Simulation summary

HSE06 predicts that nitrogen at the sulfur position (N_S) (next to 2 Ag and 2 Ga) in Ag1 Ga2 I1 S3 (Cm) (1 out of 15) has a calculated largest energy gap near the Fermi level of 1.229 eV, a calculated occupied-unoccupied gap of 0.786 eV, a total magnetization of the cell of 1 Bohr magnetons and a largest single-site spin moment (m_max) of 0.492 Bohr magnetons.

LDA predicts that HgAl2S4 (I-4) has a calculated largest energy gap near the Fermi level of 2.167 eV and a calculated occupied-unoccupied gap of 2.167 eV.

r2SCAN0 gives ZrSiO4 (I41/amd) a calculated largest energy gap near the Fermi level of 7.684 eV and a calculated occupied-unoccupied gap of 7.684 eV. In experiments on ZrSiO4 (I41/amd), the band gap is 7.1 eV (estimate from synchrotron-excited luminescence spectra).

HSE06 gives a neutral Lu vacancy in LuAlO3 (Imma) (40-atom cell) a calculated largest energy gap near the Fermi level of 4.686 eV, a calculated occupied-unoccupied gap of 0.395 eV, a total magnetization of the cell of 3 Bohr magnetons and a largest single-site spin moment (m_max) of 0.769 Bohr magnetons.

HSE06 predicts that a neutral selenium monovacancy (V_Se) (site 3 of 5) in Be2 Se5 Zn3 (R3m) (40-atom supercell) has a calculated largest energy gap near the Fermi level of 1.877 eV and a calculated occupied-unoccupied gap of 1.877 eV.

HSE06 predicts that a neutral sulfur monovacancy (V_S) in HgIn2S4 thiospinel (28-atom supercell) has a calculated largest energy gap near the Fermi level of 1.625 eV and a calculated occupied-unoccupied gap of 1.625 eV. In the lab, undoped HgIn2S4 (spinel, Fd-3m) shows a band gap of 2.0 eV (300 K, direct, optical).

HSE06 gives zinc at the aluminum position (Zn_Al) (site 3 of 3) in Al3 Ga1 In1 Sb5 (P1) (1 out of 9) a calculated largest energy gap near the Fermi level of 1.184 eV and a calculated occupied-unoccupied gap of 0.000 eV.

HSE06 predicts that silicon at the gallium position (Si_Ga) (site 5 of 6) in Al1 As2 Ga6 P5 (P1) (1 out of 12) has a calculated largest energy gap near the Fermi level of 1.657 eV and a calculated occupied-unoccupied gap of 0.000 eV.

B3PW91 gives Al2 Ca1 O4 (P2_1/m) a calculated largest energy gap near the Fermi level of 7.245 eV and a calculated occupied-unoccupied gap of 7.245 eV.

PBEsol gives cadmium at the lithium position (Cd_Li) (site 1 of 2) in Ge1 Li2 Se4 Zn1 (Pc) (1 out of 8) a calculated largest energy gap near the Fermi level of 1.489 eV and a calculated occupied-unoccupied gap of 0.000 eV. In the lab, undoped Ge1 Li2 Se4 Zn1 (monoclinic, Pc) shows a band gap of 1.86 eV.

PBEsol gives arsenic at the antimony position (As_Sb) (site 1 of 3) in Bi1 S6 Sb3 (P2_1/m) (5.56% As doping) a calculated largest energy gap near the Fermi level of 0.572 eV and a calculated occupied-unoccupied gap of 0.572 eV.

HSE06 predicts that Br substituting for I (site 2 of 4) in RaI4 (P-1) (1 in 24) has a calculated largest energy gap near the Fermi level of 2.369 eV and a calculated occupied-unoccupied gap of 2.369 eV.

LDA gives Ir1 N2 (P2_1/c) a calculated largest energy gap near the Fermi level of 0.400 eV and a calculated occupied-unoccupied gap of 0.400 eV.

HSE06 gives P substituting for O (site 1 of 6) in Zn2BiVO6 (P-1) (1 in 24) a calculated largest energy gap near the Fermi level of 1.403 eV, a calculated occupied-unoccupied gap of 1.403 eV, a total magnetization of the cell of 1 Bohr magnetons and a largest single-site spin moment (m_max) of 0.408 Bohr magnetons. In experiments on undoped Zn2BiVO6 (P-1), the band gap is 2.4 eV (powder, diffuse reflectance).

HSE06 gives As substituting for S (site 2 of 5) in Mo3S5Se (P3m1) (1 in 20) (remark: doubtful) a calculated largest energy gap near the Fermi level of 0.276 eV.

LDA gives K3 Si1 Te3 (C2/m) a calculated largest energy gap near the Fermi level of 1.693 eV and a calculated occupied-unoccupied gap of 1.693 eV.

r2SCAN+rVV10 gives Al1 As1 a calculated largest energy gap near the Fermi level of 1.750 eV and a calculated occupied-unoccupied gap of 1.750 eV. In the lab, Al1 As1 (F-43m) shows a band gap of 2.16 eV (cubic, indirect).

HISS predicts that Pb substituting for Ca (6-fold site) in Ca3TeO6 (P21/c) (1 in 12) has a calculated largest energy gap near the Fermi level of 5.189 eV and a calculated occupied-unoccupied gap of 5.189 eV.

HSE06 gives FrAg3S2 (P-3m1) a calculated largest energy gap near the Fermi level of 3.035 eV and a calculated occupied-unoccupied gap of 3.035 eV.

HSE06 predicts that Al1 Ga1 P1 Sb1 (P3m1) has a calculated largest energy gap near the Fermi level of 0.216 eV and a calculated occupied-unoccupied gap of 0.216 eV.

HISS gives a freestanding sheet of S4 Te1 Zr1 a calculated largest energy gap near the Fermi level of 1.911 eV and a calculated occupied-unoccupied gap of 1.911 eV.

HSE06 predicts that weberite-type La3NbO7 (Pnma) has a calculated largest energy gap near the Fermi level of 4.622 eV and a calculated occupied-unoccupied gap of 4.622 eV. As measured, La3NbO7 (phase not stated) has a band gap of 3.9 eV (powder).

r2SCAN gives a neutral Ga-on-In antisite in InGaB2As4 (P1) (32-atom cell) a calculated largest energy gap near the Fermi level of 0.518 eV and a calculated occupied-unoccupied gap of 0.518 eV.

HSE12 gives Cd1 Cs1 La1 Te3 (Cmcm) a calculated largest energy gap near the Fermi level of 2.748 eV and a calculated occupied-unoccupied gap of 2.748 eV.

vdW-DF3-opt1 gives Cd1 Mg3 S8 Zn4 (Cm) a calculated largest energy gap near the Fermi level of 2.006 eV and a calculated occupied-unoccupied gap of 2.006 eV.

HSE06 predicts that neutral calcium on the iodine site (Ca_I) in Ca2 I1 K1 O6 (R3) (40-atom supercell) (remark: doubtful) has a calculated largest energy gap near the Fermi level of 1.425 eV.

HSE06 predicts that iron at the gallium position (Fe_Ga) (site 2 of 2) in Al3 B1 Ga2 N6 (R3) (1 out of 8) has a calculated largest energy gap near the Fermi level of 3.426 eV, a calculated occupied-unoccupied gap of 3.426 eV, a total magnetization of the cell of 5 Bohr magnetons and a largest single-site spin moment (m_max) of 3.857 Bohr magnetons.

HISS predicts that lithium at the germanium position (Li_Ge) (site 1 of 2) in alpha-Ge3N4 (1 out of 12) (remark: doubtful) has a calculated largest energy gap near the Fermi level of 2.149 eV.

r2SCAN predicts that neutral magnesium on the germanium site (Mg_Ge) in Ag2 Ge1 Mg1 Te4 (I-42m) (32-atom supercell) (remark: doubtful: the moment doesn't fit the electron count, so bands are partly filled on this k-mesh) has a calculated largest energy gap near the Fermi level of 0.515 eV and a calculated occupied-unoccupied gap of 0.000 eV.

HSE06 predicts that phosphorus at the oxygen position (P_O) (site 3 of 5) in Ba1 O3 Ti1 (C222_1) (1 out of 18) has a calculated largest energy gap near the Fermi level of 0.750 eV and a calculated occupied-unoccupied gap of 0.000 eV. Experiment gives undoped Ba1 O3 Ti1 (P4mm) a band gap of 3.23 eV.

HSE06 predicts that a neutral Cl vacancy (site 3 of 3) in TlZnCl3 (Cc) (30-atom cell) has a calculated largest energy gap near the Fermi level of 1.911 eV, a calculated occupied-unoccupied gap of 1.721 eV, a total magnetization of the cell of 1 Bohr magnetons and a largest single-site spin moment (m_max) of 0.114 Bohr magnetons.

r2SCAN0 gives mercury at the zinc position (Hg_Zn) in B1 Br2 O3 Rb1 Zn2 (R32) (1 out of 8) a calculated largest energy gap near the Fermi level of 5.688 eV and a calculated occupied-unoccupied gap of 5.688 eV. When undoped B1 Br2 O3 Rb1 Zn2 (R32) is measured, the optical gap is 5.79 eV (UV absorption edge).